RhY2Zn6 in P-3m1; SevenNet-0 (machine-learned potential); volume: 18.1 Å³ per atom
Cs2FeH6Mg in P-3m1; hybrid DFT (HSE06); volume: 16.5 Å³ per atom
AgI6NaTe in R3; HSE06+D3; volume: 38.3 Å³ per atom
Mn2S6Ti in C2/m; rVV10; volume: 19.0 Å³ per atom
FeGe3V4 in I4/mcm; DFT (r2SCAN); volume: 13.4 Å³ per atom
AgCuF8Ti in P3m1; DFT (r2SCAN); volume: 12.9 Å³ per atom
AgI5Na4 in R-3m; r2SCAN+rVV10; volume: 31.6 Å³ per atom
Ag4Al2La in I4/mmm; MACE-MPA-0 (machine-learned potential); volume: 19.7 Å³ per atom
CuC3NH4I in P-1; PET-MAD-S 1.6+D3(BJ) (machine-learned potential); volume: 12.2 Å³ per atom [observed: volume 13.11 Å³/atom (293 K, diffraction)]
AsB2P in P-4m2; DFT (r2SCAN); volume: 12.6 Å³ per atom
Ag8Al8Ca3Sr in I4mm; DFT-PBEsol; volume: 20.5 Å³ per atom
CCo2Cr2 in C2/m; SevenNet-l3i5 (machine-learned potential); volume: 10.2 Å³ per atom